Computed values

Sb2Te3 in R-3m, sheet, 3 layers | PBE+D3(BJ) | ionization potential (IP): 4.54 eV
Na₂Ag₃Cl₅ (0 1 0) surface in C2/m, film 5.9 angstroms in thickness | GGA-PBEsol | ionization potential (IP): 5.38 eV
Pb₂SSe (112̄0) surface in R3̄m, film 8.5 angstroms in thickness | r2SCAN meta-GGA | ionization potential (IP): 4.80 eV
α-LiAlO2 in R-3m, (11-20) surface, 8.5 Å film | r2SCAN meta-GGA | ionization potential (IP): 6.15 eV
CsVAs₂Te₇ (1 0 0) surface in C2, film 5.3 angstroms in thickness | AM05 | ionization potential (IP): 4.59 eV
Na₂CdCl₄ (0 1 0) surface in Pbam, film 11.8 angstroms in thickness | GGA-PBE | ionization potential (IP): 7.05 eV
Hf2ZrSe6, sheet | WC | ionization potential (IP): 5.69 eV
Bi₂Sb₂SeTe₅ in Pm, freestanding sheet, layer number N = 1 | HSE06@PBE (remark: doubtful) | ionization potential (IP): 5.26 eV
LaSO (1 1 0) surface in Cmce, film 5.4 angstroms in thickness | r2SCAN+D3(BJ) | ionization potential (IP): 4.15 eV
BN (boron nitride) in P6̄m2, freestanding sheet, number of layers: 2 | r2SCAN+rVV10 (remark: doubtful) | ionization potential (IP): 6.10 eV
Al₃P₂As (0 1 0) surface in Imm2, film 17.8 angstroms in thickness | r2SCAN meta-GGA | ionization potential (IP): 5.74 eV
GaP (gallium phosphide), (1 1 0) slab, film 7.7 angstroms in thickness | SCAN | ionization potential (IP): 5.64 eV [expt.: ionisation energy = 6.01 eV ((110) face)]
PtS₂ (platinum disulfide) in P3̄m1, freestanding sheet, layer number N = 1 | optB88-vdW | ionization potential (IP): 6.53 eV
SbBr3 in C2/m, sheet, 1 layer | optB88-vdW | ionization potential (IP): 6.85 eV
PbBr₂ (lead(II) bromide) in Pnma, freestanding sheet, layer number N = 1 | HSE06@PBE | ionization potential (IP): 7.62 eV
In₂GaAl₂As₅ (112̄0) surface in R3m, film 4.1 angstroms in thickness | r2SCAN meta-GGA | ionization potential (IP): 5.61 eV